NbSnS4 (space group P-6m2, hexagonal) | r2SCAN+rVV10 | cell volume per atom 21.2 Å³/atom
Au2In5 (space group I4/mmm, tetragonal), at 8 GPa | vdW-DF-cx | cell volume per atom 20.6 Å³/atom
K2S3 (potassium trisulfide) (space group Cmc21, orthorhombic) | WC | cell volume per atom 26.2 Å³/atom [measured: volume = 27.08 Å³/atom (diffraction)]
Ca3GeO (space group Pm-3m, cubic), with the lattice vectors of Ca3PbO | PET-MAD-S 1.6 (machine-learned potential) | lowest zone-center optical phonon frequency (negative if imaginary) 94.71 1/cm
BaSrF4 (space group P4/nmm, tetragonal), ε_biax = +1% in the (001) plane | PBEsol (remark: without LO-TO splitting) | highest optical phonon frequency at Γ 348 1/cm
WMoSe2Te2 (space group P3m1), +0.75% biaxial strain in the (0001) plane | rVV10 (remark: doubtful) | c 27.32 Å
Ba2FeNbO6 (barium iron niobate) (space group P4/mmm, tetragonal), ε_biax = -2% in the (001) plane | PBEsol | cell volume per atom 12.9 Å³/atom
MnFe3Co2Ni2 (space group Fmmm), +1% biaxial strain in the (001) plane | LDA | magnetization M 2.01 μ_B/atom
Ge2Bi2SeTe4 (space group Cm, monoclinic), ε_biax = +3% in the (001) plane | PBEsol (remark: doubtful: the gap is so narrow that the bands may be crossed or inverted) | computed minimum direct energy gap 0.220 eV
In3GaAl2Sb6 (space group P-4m2, tetragonal), ε_biax = +2% in the (001) plane | PW91 (remark: doubtful: the gap is so narrow that the bands may be crossed or inverted) | computed VBM–CBM gap 0.14 eV
Zr2GeSiO8 (space group C2/m, monoclinic) | LDA | cell volume per atom 10.5 Å³/atom
Zr2S3Se (space group P3m1, trigonal) | rev-vdW-DF2 | formation energy from the elements -1.62 eV atom⁻¹
Bi4Se3Te3, 2D sheet | r²SCAN (remark: doubtful) | mh* (harmonic average over directions) 0.582 m_0
Ca3Zr3Sn2C2 (space group P-4m2, tetragonal) | PBEsol | formation energy from the elements -0.43 eV atom⁻¹
V2TaNbO8 (space group Immm, orthorhombic) | revPBE | electronic density of states near the Fermi level (within about 0.4 eV) 0.513 states/eV per atom | spin polarization around the Fermi energy 89.60 % | maximum local spin moment 1.392 μ_B
Ni2SiGe (space group Pmc21, orthorhombic), uniaxially strained by -2.25% along [010], zero transverse strain | PBE | average nearest-neighbor distance 2.307 Å | distance from germanium to the closest atom in its first coordination shell 2.334 Å | longest Ge bond length in the first coordination shell 2.440 Å
TiCo2Al2 (space group I4/mmm, tetragonal), ε_biax = +2% in the (001) plane | LDA | electronic density of states near the Fermi level (within about 0.2 eV) 1.036 states/eV per atom | spin polarization around the Fermi energy -24.91 % | maximum local spin moment 1.205 μ_B
tetrataenite (NiFe), at 10 GPa | r²SCAN | electronic density of states near the Fermi level (within about 0.2 eV) 0.551 states/eV per atom | avg. Fermi velocity vF 5.675 10⁵ m/s | spin polarization around the Fermi energy -56.73 % | maximum local spin moment 3.043 μ_B [measured: Fe0.5Ni0.5 (alloy, Fm-3m) at ambient pressure: ordered moment = 2.54 μB (single crystal, for Fe, 300 K, disordered, neutron scattering)]
TaNb3VN5 (space group Cm) | PBEsol | formation energy from the elements -1.35 eV atom⁻¹
Sn3PbSeS3 (space group Immm, orthorhombic) | r²SCAN | formation energy from the elements -0.47 eV atom⁻¹
Ca3SnI8 (space group P3m1, trigonal), +1% equibiaxial strain in (0001), other strain components zero | rev-vdW-DF2 (remark: doubtful) | mh* (harmonic average over directions) 2.307 m_0
NdOCl (neodymium oxychloride) (space group Cmme, orthorhombic), with the lattice vectors of NdOBr | HSE06 | magnetization M 0.00 μ_B/atom
IrRhCu6 (space group P-6m2), at 12 GPa | PBE | cell volume per atom 11.9 Å³/atom
Ru7Ir3 (space group P3m1, trigonal), under +3.38% shear between [11-20] and [1-100] | MACE-MPA-0 (machine-learned potential) | elastic strain energy 11.88 meV/atom | σ_shear 7.997 GPa